First-principles data

Formula, Symmetry, Case, Method, Remark, Result, expt.
Al2STe2, No. 44, lattice parameters set to Ga2STe2 values, hybrid DFT (HSE06), -, calculated minimum direct band gap 3.424 eV, -
YAlO3, R-3c, "+2.4% biaxial strain in the (0001) plane, other dimensions held", PET-MAD-S 1.6 (machine-learned potential), -, energy relative to the unstrained structure 19.03 meV atom⁻¹; mean in-plane stress σ∥ (positive = tensile) 11.87 GPa, -
Mg5S4Te, No. 119, (001) in-plane biaxial strain of +2%, SG4, -, energy relative to the unstrained structure 1.917 meV atom⁻¹; mean in-plane stress σ∥ (positive = tensile) 0.606 GPa, -
KNa2Sc3Se6, No. 8, -, DFT-PBEsol, -, heat of formation -1.58 eV per atom, -
Mo3Pb, No. 223, -, DFT-PBEsol, -, B0 222 GPa, -
Lu3TeS2, No. 164, -, PET-OMat-S (machine-learned potential), without LO-TO splitting, highest Γ-point phonon frequency 287 cm⁻¹, -
InPO4, I41/amd, -, PET-OMAD-S (machine-learned potential), -, atomic volume 11.1 Å³/atom, InPO4 (Cmcm): volume 11.75 Å³/atom (diffraction)
In5As4Sb, No. 119, "+2.4% uniaxial deformation along [001], cell otherwise fixed", DFT (r2SCAN), -, average distance from each atom to its closest neighbor 2.694 Å; d_min(Sb–first shell) 2.813 Å; d_max from Sb to its first coordination shell 2.813 Å, -